Calculated properties

[DFT (LDA)] rhombohedral Nb3Mo3Al2 intermetallic in R32, #155 (remark: doubtful: it includes the strain energy of another functional's geometry): E_f = -0.2 eV/atom
[DFT (LDA)] V2S3Se, sheet (remark: doubtful): work function φ = 5.9 eV
[r2SCAN+D3(BJ)] Hf2CS2 in I4/mmm: atomic volume = 20 Å³ per atom
[SevenNet-l3i5 (machine-learned potential)] orthorhombic ScNbO4 (scandium orthoniobate) in Cmmm, #65: bulk modulus B = 186 GPa
[HSE06@PBE] tetragonal indium gallium aluminum arsenide (InGa2AlAs4) in P-4m2, #115, uniaxial strain ∥ [100]: -1.2%: computed electronic band gap = 1.1 eV
[PET-OMat-S (machine-learned potential)] orthorhombic HfO2 (hafnium dioxide) in Pbca, #61: atomic volume = 13 Å³ per atom; vs observed: volume = 11.04 Å³/atom (diffraction)
[DFT (PBE)] tetragonal LiSbSe2 in I41/amd, #141, biaxially strained by +0.75% in the (100) plane: atomic volume = 24 Å³ per atom
[LAK] SnSi3C4 in P3m1: atomic volume = 12 Å³ per atom
[DFT (r2SCAN)] rhombohedral tantalum hafnium nitride (TaHf3N4) in R-3m, #166, P = 1.5 GPa (remark: doubtful): unit-cell parameter c = 30.95 Å
[revPBE] L12 AuFe3: atomic volume = 14 Å³ per atom
[DFT (PBE)] InSbPAs in Pmm2, on the lattice of InGaPAs: ⟨dNN⟩ = 2.488 Å, average Sb-site bond length (4 nearest neighbors) = 2.573 Å
[rVV10] monoclinic AlB2N2As in Cm, #8 (remark: without LO-TO splitting): maximum zone-center phonon frequency (no LO-TO splitting) = 1184 cm^-1
[PET-OMat-S (machine-learned potential)] rhombohedral tantalum niobium carbide (TaNb5C6) in R32, #155, P = 3 GPa: atomic volume = 12 Å³ per atom
[rSCAN] trigonal Ge6Si5C in P3m1, #156, P = 20 GPa: atomic volume = 17 Å³ per atom
[DFT (PBE)] farringtonite (Mg3P2O8): E_f = -2.7 eV/atom; vs observed: formation enthalpy = -3780.7 kJ/mol, or -3.0142 eV/atom (298 K)
[DFT (PBE)] tetragonal tantalum tungsten molybdenum silicide (TaWMo2Si8) in I-4m2, #119, biaxially strained by +2% in the (001) plane: unit-cell parameter a = 4.668 Å, unit-cell parameter c = 15.81 Å, crystal density = 7.534 g/cc, ⟨dNN⟩ = 2.623 Å, shortest Mo nearest-neighbour distance = 2.631 Å, longest Mo–X distance (X = first-shell neighbor) = 2.682 Å